{"formula": "full-Heusler Co2FeAl", "xc": "r2SCAN meta-GGA", "mean Fermi velocity [10⁵ m/s]": 6.204, "largest spin moment on one atom [μB]": 2.914, "expt.": "CoFe0.5Al0.5 (Pm-3m): ordered moment 2.68 μB (film, 10 nm, for Fe, 300 K, XMCD sum rules)"}
{"formula": "RuCrCN", "sg": "P-6m2", "case": "on the lattice of RuMoCN", "xc": "LAK", "remark": "doubtful", "density of states within about 0.2 eV of the Fermi level [states/eV per atom]": 0.665}